H₄NCl phase III
functional: PBEsol
polycrystalline longitudinal elastic wave velocity v_l: 5.438 km s⁻¹
transverse sound velocity v_t of the polycrystalline aggregate: 3.036 km s⁻¹
θ_D from elastic constants: 484.2 K
lab value: H4NCl (solid, Pm-3m): Debye temperature = 270 K (from elastic constants)

ordered Sn₀.₆Si₀.₃Ge₀.₁ (Imm2)
functional: PET-OMAD-S (machine-learned potential)
polycrystalline longitudinal elastic wave velocity v_l: 3.982 km s⁻¹
transverse sound velocity v_t of the polycrystalline aggregate: 2.049 km s⁻¹
θ_D from elastic constants: 223.6 K

Nb₂Sn₃Pb (Fdd2)
functional: PBEsol
polycrystalline longitudinal elastic wave velocity v_l: 4.303 km s⁻¹
transverse sound velocity v_t of the polycrystalline aggregate: 2.333 km s⁻¹
θ_D from elastic constants: 275.2 K

Zr₄CN₂O (Cmmm)
functional: HSE06
polycrystalline longitudinal elastic wave velocity v_l: 7.810 km s⁻¹
transverse sound velocity v_t of the polycrystalline aggregate: 4.536 km s⁻¹
θ_D from elastic constants: 651.2 K

BaSrPt₂Al₃ (Cm)
functional: PBEsol
polycrystalline longitudinal elastic wave velocity v_l: 3.999 km s⁻¹
transverse sound velocity v_t of the polycrystalline aggregate: 2.174 km s⁻¹
θ_D from elastic constants: 255.5 K

MgHg2Hf3Ti3Ag3 (Cmm2)
functional: PBEsol
polycrystalline longitudinal elastic wave velocity v_l: 3.977 km s⁻¹
transverse sound velocity v_t of the polycrystalline aggregate: 2.056 km s⁻¹
θ_D from elastic constants: 258.5 K

rocksalt strontium polonide
functional: HSE06
polycrystalline longitudinal elastic wave velocity v_l: 3.063 km s⁻¹
transverse sound velocity v_t of the polycrystalline aggregate: 1.759 km s⁻¹
θ_D from elastic constants: 169.9 K

V8CrW3 (C2/m)
functional: r2SCAN
polycrystalline longitudinal elastic wave velocity v_l: 5.554 km s⁻¹
transverse sound velocity v_t of the polycrystalline aggregate: 2.494 km s⁻¹
θ_D from elastic constants: 349.4 K

magnesium silicide (Fm3̄m)
functional: r2SCAN
polycrystalline longitudinal elastic wave velocity v_l: 7.980 km s⁻¹
transverse sound velocity v_t of the polycrystalline aggregate: 5.071 km s⁻¹
θ_D from elastic constants: 600.6 K
lab value: Debye temperature = 570 K (from elastic constants, resonant ultrasound)

MgRh₄Se₈ (F4̄3m)
functional: PET-MAD-S 1.6 (machine-learned potential)
polycrystalline longitudinal elastic wave velocity v_l: 3.293 km s⁻¹
transverse sound velocity v_t of the polycrystalline aggregate: 1.496 km s⁻¹
θ_D from elastic constants: 178.0 K

PtAlIn₃Ga (I2₁2₁2₁)
functional: PBEsol
polycrystalline longitudinal elastic wave velocity v_l: 3.589 km s⁻¹
transverse sound velocity v_t of the polycrystalline aggregate: 1.700 km s⁻¹
θ_D from elastic constants: 204.9 K

InGa₅P₂As₄ (Pm)
functional: GFN1-xTB (tight binding)
polycrystalline longitudinal elastic wave velocity v_l: 4.591 km s⁻¹
transverse sound velocity v_t of the polycrystalline aggregate: 2.437 km s⁻¹
θ_D from elastic constants: 282.3 K

Ba₂ZrTaO₆ (Fm3̄m)
functional: MACE-MPA-0 (machine-learned potential)
polycrystalline longitudinal elastic wave velocity v_l: 5.850 km s⁻¹
transverse sound velocity v_t of the polycrystalline aggregate: 3.222 km s⁻¹
θ_D from elastic constants: 435.8 K

K₂Rb₂CdP₂ (R3m)
functional: PBEsol+D3(BJ)
polycrystalline longitudinal elastic wave velocity v_l: 3.394 km s⁻¹
transverse sound velocity v_t of the polycrystalline aggregate: 1.768 km s⁻¹
θ_D from elastic constants: 180.1 K

Fe2Co2Pd4AsP3 (Fmm2)
functional: PBEsol
polycrystalline longitudinal elastic wave velocity v_l: 5.616 km s⁻¹
transverse sound velocity v_t of the polycrystalline aggregate: 2.618 km s⁻¹
θ_D from elastic constants: 377.5 K

Nb₃V₃IrAu (R3)
functional: HSE06
polycrystalline longitudinal elastic wave velocity v_l: 5.660 km s⁻¹
transverse sound velocity v_t of the polycrystalline aggregate: 2.960 km s⁻¹
θ_D from elastic constants: 395.7 K

Mg₂Y₂Ag₃Au (I4mm)
functional: PBEsol
polycrystalline longitudinal elastic wave velocity v_l: 3.828 km s⁻¹
transverse sound velocity v_t of the polycrystalline aggregate: 1.938 km s⁻¹
θ_D from elastic constants: 236.8 K

Ti3Ta2NbGeSi2 (Amm2)
functional: PBEsol
polycrystalline longitudinal elastic wave velocity v_l: 5.974 km s⁻¹
transverse sound velocity v_t of the polycrystalline aggregate: 3.266 km s⁻¹
θ_D from elastic constants: 433.6 K

NaAg₃ZrSe₄ (P4̄3m)
functional: HSE06
polycrystalline longitudinal elastic wave velocity v_l: 2.989 km s⁻¹
transverse sound velocity v_t of the polycrystalline aggregate: 1.505 km s⁻¹
θ_D from elastic constants: 164.5 K

rocksalt scandium monosulfide
functional: PET-OMat-S (machine-learned potential)
polycrystalline longitudinal elastic wave velocity v_l: 6.471 km s⁻¹
transverse sound velocity v_t of the polycrystalline aggregate: 3.329 km s⁻¹
θ_D from elastic constants: 425.1 K

ScMnRh₂ (Fm3̄m)
functional: SevenNet-l3i5 (machine-learned potential)
polycrystalline longitudinal elastic wave velocity v_l: 4.913 km s⁻¹
transverse sound velocity v_t of the polycrystalline aggregate: 2.144 km s⁻¹
θ_D from elastic constants: 289.0 K

rocksalt barium telluride (Fm3̄m)
functional: HSEsol+SOC
polycrystalline longitudinal elastic wave velocity v_l: 3.322 km s⁻¹
transverse sound velocity v_t of the polycrystalline aggregate: 1.888 km s⁻¹
θ_D from elastic constants: 179.5 K

Ru2CoAg (P3m1)
functional: PBEsol
polycrystalline longitudinal elastic wave velocity v_l: 5.589 km s⁻¹
transverse sound velocity v_t of the polycrystalline aggregate: 2.937 km s⁻¹
θ_D from elastic constants: 410.3 K

TiMn2Sb (Fm-3m)
functional: PET-OMat-S (machine-learned potential)
polycrystalline longitudinal elastic wave velocity v_l: 5.971 km s⁻¹
transverse sound velocity v_t of the polycrystalline aggregate: 3.253 km s⁻¹
θ_D from elastic constants: 447.4 K

InGa₂Al₂BAs₆ (Cm)
functional: PET-OMAD-S (machine-learned potential)
polycrystalline longitudinal elastic wave velocity v_l: 4.840 km s⁻¹
transverse sound velocity v_t of the polycrystalline aggregate: 2.636 km s⁻¹
θ_D from elastic constants: 312.6 K

MgScIrNi (F4̄3m)
functional: PET-OMat-S (machine-learned potential)
polycrystalline longitudinal elastic wave velocity v_l: 4.705 km s⁻¹
transverse sound velocity v_t of the polycrystalline aggregate: 2.365 km s⁻¹
θ_D from elastic constants: 316.4 K

CoPd₂Ni₅ (Immm)
functional: PBEsol
polycrystalline longitudinal elastic wave velocity v_l: 5.467 km s⁻¹
transverse sound velocity v_t of the polycrystalline aggregate: 2.536 km s⁻¹
θ_D from elastic constants: 374.6 K

In6AsP5 (P31m)
functional: PET-OMat-S+D3(BJ) (machine-learned potential)
polycrystalline longitudinal elastic wave velocity v_l: 4.553 km s⁻¹
transverse sound velocity v_t of the polycrystalline aggregate: 2.467 km s⁻¹
θ_D from elastic constants: 276.5 K

Ga₂AlPAs₂ (Imm2)
functional: PBEsol
polycrystalline longitudinal elastic wave velocity v_l: 5.541 km s⁻¹
transverse sound velocity v_t of the polycrystalline aggregate: 3.182 km s⁻¹
θ_D from elastic constants: 376.2 K

Sr2RuH6 (Fm-3m)
functional: HSE06
polycrystalline longitudinal elastic wave velocity v_l: 4.803 km s⁻¹
transverse sound velocity v_t of the polycrystalline aggregate: 2.851 km s⁻¹
θ_D from elastic constants: 409.4 K

TaTi₃Cu₃ (P6mm)
functional: PBEsol
polycrystalline longitudinal elastic wave velocity v_l: 5.261 km s⁻¹
transverse sound velocity v_t of the polycrystalline aggregate: 2.666 km s⁻¹
θ_D from elastic constants: 366.1 K

radium telluride (Fm3̄m)
functional: r2SCAN
polycrystalline longitudinal elastic wave velocity v_l: 2.864 km s⁻¹
transverse sound velocity v_t of the polycrystalline aggregate: 1.628 km s⁻¹
θ_D from elastic constants: 148.3 K